compound & symmetry & case & functional & remark & result & lab value \\
\hline
Y2RuNi & P4/mmm & - & GGA-PBEsol & - & V/N 18.7 Å^3/atom & - \\
Cd3Mg4S6Se & R3m & - & GGA-PBEsol & - & formation energy -1.05 eV per atom & - \\
Mg3Zn2O5 & I4/mmm & - & HSE06 & doubtful: it includes the strain energy of another functional's geometry & formation energy -2.28 eV per atom & - \\
WAs$_2$ & No. 12 & +2% uniaxial strain along [010] & PET-OMat-S (machine-learned potential) & - & strain energy per atom 2.885 meV per atom; axial stress under uniaxial loading (tensile positive) 2.575 GPa & - \\
AlCl3 & #148 & - & optB88-vdW & - & V/N 22.1 Å^3/atom & AlCl3 (C2/m): volume = 22.09 Å³/atom (diffraction) \\
SrPd$_2$SiP & No. 107 & on the lattice of SrPd2GeP & HSE06 & - & lowest zone-centre optic mode frequency (negative when imaginary) 82.26 cm⁻¹ & - \\
Ga5N3P2 & R3m & - & HLE17 & - & N(E) within ~0.2 eV of E$_F$ 0.044 states/eV per atom & - \\
MgZnGeO$_4$ & No. 74 & - & r²SCAN & - & static ε$_r$ 10.0 & - \\
SnGeSiN$_4$ & No. 74 & - & GGA-PBEsol & - & hole conductivity effective mass (directional harmonic mean) 0.616 mₑ; shear modulus (VRH average) 161.8 GPa; Young's modulus (Voigt–Reuss–Hill average) 394.1 GPa; ν$_H$ 0.218; hardness (Vickers, empirical estimate) 24.43 GPa & - \\
GaAl$_3$N$_4$ & No. 115 & -1% biaxial strain in the (100) plane & HSE06 & - & theoretical bandgap 4.45 eV & Al0.75Ga0.25N (alloy, wurtzite, P63mc): band gap = 5.25 eV (film, 300 K, deep-UV photoluminescence) \\
IrIn$_2$ & No. 12 & +1.5% biaxial strain in the (001) plane & r²SCAN+SOC & - & theoretical bandgap 0.00 eV & - \\
BiNO$_2$F$_6$ & No. 65 & at 6 GPa & HSE06+D3 & - & lowest zone-centre optic mode frequency (negative when imaginary) -59.58 cm⁻¹ & - \\
Hf2Mn & I4/mmm & - & PET-OMat-S (machine-learned potential) & - & shear modulus (VRH average) 27.12 GPa; Young's modulus (Voigt–Reuss–Hill average) 75.47 GPa; elastic stiffness constant C$_{11}$ 228.7 GPa; elastic stiffness constant C$_{12}$ 69.90 GPa; elastic stiffness constant C$_{13}$ 76.13 GPa; elastic stiffness constant C$_{33}$ 156.2 GPa & - \\
Ca$_2$YS$_3$ & No. 164 & -1.5% uniaxial strain along [0001] & GGA-PBEsol & - & lowest zone-centre optic mode frequency (negative when imaginary) 123.9 cm⁻¹ & - \\
InGa$_3$Te$_3$S & No. 156 & +2% biaxial strain in the (0001) plane & r²SCAN+D3(BJ) & - & strain perpendicular to the (0001) plane -1.239 % & - \\
LaRh$_2$Zn$_3$ & No. 191 & - & LDA & - & N(E) within ~0.2 eV of E$_F$ 0.516 states/eV per atom & - \\
LaRuCoB$_2$ & No. 119 & - & GGA-PBEsol & - & elastic stiffness constant C$_{33}$ 178.9 GPa; elastic stiffness constant C$_{44}$ 42.64 GPa; polarization-averaged intraband plasma energy 2.894 eV; ab-plane unscreened plasma frequency 2.935 eV; free-carrier plasma energy in the c direction 2.812 eV; directionally averaged resistivity–mean free path product 25.66 10⁻¹⁶ Ω m² & - \\
rock salt KF & - & -0.8% biaxial strain in the (111) plane & HSE06 & - & theoretical smallest valence-to-conduction band gap at the same k-point 8.128 eV; strain energy per atom 0.545 meV per atom; average in-plane stress (tensile positive) -0.433 GPa & unstrained KF (rocksalt, Fm-3m): band gap = 10.7 eV \\
CdHg$_2$ZnTe$_4$ & No. 8 & - & HSE06 & - & V/N 33.7 Å^3/atom & - \\
h-BN & - & - & HSE06+BSE & - & E$_B$ of the lowest-lying direct exciton 0.842 eV; excitation energy of the lowest-lying bright excitonic state 5.198 eV; index of refraction n at a wavelength of 589 nm accounting for electron-hole attraction 2.173 & exciton binding energy = 149 meV (hBN, single crystal, optical absorption and cathodoluminescence), refractive index = 1.8 (hexagonal (graphite-like), 300 K, infrared) \\
Mg2Pd2Sn & Immm & - & HSE06 & - & lowest zone-centre optic mode frequency (negative when imaginary) 48.33 cm⁻¹ & - \\
Ga6As5Sb & P3m1 & - & GGA-PBEsol & without LO-TO splitting & highest optical phonon frequency at Γ 264 cm⁻¹ & - \\
hcp Ti & - & - & r²SCAN & - & elastic stiffness constant C$_{33}$ 197.7 GPa; elastic stiffness constant C$_{44}$ 51.81 GPa; ν$_H$ 0.306; longitudinal acoustic velocity (polycrystalline average) 6.386 km s⁻¹; polycrystalline shear wave velocity 3.376 km s⁻¹; Debye temperature from elastic constants 434.4 K & C33 = 181 GPa (hcp), C44 = 46.7 GPa (hexagonal, single crystal, 293 K), Poisson's ratio = 0.34 (hcp), longitudinal speed of sound = 6.07 km/s (polycrystal, 295 K), transverse speed of sound = 3.125 km/s (polycrystal, 295 K), Debye temperature = 430 K (approximate) \\
LaInO$_3$ & No. 194 & +2.4% biaxial strain in the (0001) plane & r²SCAN & - & V/N 16.0 Å^3/atom & unstrained LaInO3 (Pnma): volume = 13.97 Å³/atom (295 K, diffraction) \\
Nb5In & P4/mmm & +1.2% biaxial strain in the (001) plane & GGA-PBEsol & - & V/N 18.3 Å^3/atom & - \\
Y$_3$Si$_2$ & No. 127 & - & r²SCAN & - & ab-plane electron-phonon resistivity at 300 K 87.21 μΩ·cm; phonon contribution to the c-axis resistivity at 300 K 108.9 μΩ·cm; electron-phonon coupling constant λ 0.632; electron mean free path (EMFP) at 300 K 2.542 nm & - \\
CrNi2 & P63/mmc & on the lattice of CrRh2 & PBEsol+SOC & - & N(E) within ~0.2 eV of E$_F$ 1.683 states/eV per atom; largest atomic spin magnetic moment 0.310 μ_B; largest orbital moment magnitude on any atom 0.020 μ_B & - \\
HfTiSe$_2$Te$_2$ & No. 156 & - & r²SCAN & doubtful: it includes the strain energy of another functional's geometry & formation energy -1.15 eV per atom & - \\
Cu$_2$CdSiSe$_2$Te$_2$ & No. 5 & - & SCAN+rVV10 & - & hole conductivity effective mass (directional harmonic mean) 0.196 mₑ & - \\
SrMg$_2$In$_2$ & No. 139 & - & r²SCAN & - & V/N 28.4 Å^3/atom & - \\
HfMo & No. 35 & - & GGA-PBEsol & - & N(E) within ~0.2 eV of E$_F$ 1.069 states/eV per atom; polarization-averaged intraband plasma energy 5.101 eV; directionally averaged resistivity–mean free path product 8.301 10⁻¹⁶ Ω m² & - \\
TaNb$_2$Mo$_5$ & No. 139 & -0.5% biaxial strain in the (001) plane & HSE06 & - & N(E) within ~0.2 eV of E$_F$ 0.449 states/eV per atom; strain energy per atom 1.315 meV per atom; average in-plane stress (tensile positive) -2.656 GPa & - \\